Computed values

With PET-OMAD-S (machine-learned potential), we obtain for wurtzite MgS in P63mc a volume per atom of 22.5 Å^3/atom. In the lab, MgS (Fm-3m) shows a volume of 17.61 Å³/atom (diffraction).
Calculations on Al2BN3 in P3m1, No. 156 with LAK yield a volume per atom of 9.1 Å^3/atom.
Calculations on Ba3O9Ti2Zr in Pmm2, No. 25 (under uniaxial strain of -2.4% in the [010] direction) with DFT (PBEsol) yield a volume per atom of 13.3 Å^3/atom.
With PBE+D3(BJ), we obtain for wurtzite ZnO in P63mc a volume per atom of 12.2 Å^3/atom. As measured, it has a volume of 11.80 Å³/atom (diffraction).